VMn in Pm-3m | GGA-PBEsol | volume: 12 Å³ per atom; vs experimental value: volume = 12.19 Å³/atom (diffraction)
Au5Sb in R32 | MACE-MPA-0 (machine-learned potential) | shear modulus (Hill average): 9.34 GPa | Young's modulus (Hill average): 27.26 GPa | elastic constant C11: 124.2 GPa | elastic constant C12: 107.1 GPa | elastic constant C13: 103.5 GPa | elastic constant C33: 118.0 GPa
Cr3Sn2O9 in Cc | PBE+U | formation energy: -1.8 eV per atom
RuCoNiSi6 in P3m1, at 1.5 GPa | GGA-PBEsol | change in volume: -0.842 %